Calculated properties

[DFT (PBE)] NiCuAl [P3m1]: volume per atom = 13 Å³ per atom
[SevenNet-0 (machine-learned potential)] WMoO6 [Pmm2], -3% biaxial strain in the (001) plane: volume per atom = 14 Å³ per atom
[MACE-MPA-0 (machine-learned potential)] ferroelectric CsH2PO4: volume per atom = 16 Å³ per atom [experiment: volume = 14.64 Å³/atom (diffraction)]
[DFT (PBEsol)] ordered Ga1.5Al0.5O3 [R3], -0.8% (0001) biaxial strain: volume per atom = 9 Å³ per atom
[DFT (LDA)] GaAs [P6_3/mmc]: volume per atom = 19 Å³ per atom [experiment: GaAs (F-43m): volume = 22.59 Å³/atom (diffraction)]
[DFT (LDA)] 2H-CuGaO2 [P6_3/mmc], +0.5% (11-20) biaxial strain: volume per atom = 11 Å³ per atom [experiment: unstrained CuGaO2 (R-3m): volume = 11.32 Å³/atom (diffraction)]
[PET-OMat-S (machine-learned potential)] Nb2WRuO8 [Cmm2], +2% biaxial strain in the (001) plane: volume per atom = 12 Å³ per atom
[PET-OMAD-S (machine-learned potential)] spinel Ge3N4: volume per atom = 10 Å³ per atom
[DFT (r2SCAN)] delafossite CuRhO2 [R-3m], -1.6% uniaxial strain along [1-100]: volume per atom = 12 Å³ per atom [experiment: unstrained CuRhO2 (R-3m): volume = 11.71 Å³/atom (diffraction)]
[SevenNet-l3i5 (machine-learned potential)] La2O3 [P-4m2]: volume per atom = 19 Å³ per atom [experiment: La2O3 (Ia-3): volume = 18.62 Å³/atom (diffraction)]
[DFT (PBEsol)] ordered PbTe0.75Se0.25 [Pm-3m], +1% uniaxial deformation along [110]: volume per atom = 32 Å³ per atom
[PET-OMAD-S+D3(BJ) (machine-learned potential)] ScInO3 [R3c], +1.5% (10-10) biaxial strain: volume per atom = 12 Å³ per atom